Calculated properties

DFT-PBE predicts that ZrTa7C8 in I4/mmm (+2.4% biaxial strain in the (001) plane) has a calculated band gap of 0.00 eV.

DFT-HSE06 predicts that a 2D form of tin disulfide has a calculated band gap of 2.46 eV.

DFT-PBEsol gives ordered In0.75Sc0.25N in P3m1 a calculated band gap of 0.56 eV.

GW (G0W0 from PBE) gives hafnium silicate in F-43m (-3.6% uniaxial strain along [111]) a calculated band gap of 7.05 eV. Experimentally, unstrained HfSiO4 (amorphous) has a band gap of 6.0 eV.

AM05 gives PbSnSSe in Pmm2 a calculated band gap of 0.00 eV.

DFT-PBE gives KLaHfNbO6 in F-43m (at 3 GPa) a calculated band gap of 0.00 eV.

DFT-r2SCAN predicts that PbSrRu2O6 in P4mm (on the lattice of PbSrSn2O6) has a calculated band gap of 0.00 eV.

vdW-DF-C09 predicts that ordered GaP0.4As0.6 in I-4m2 (-0.5% uniaxial strain along [100]) has a calculated band gap of 0.60 eV. When unstrained GaP0.4As0.6 (alloy, F-43m) is measured, the band gap is 1.91 eV (300 K).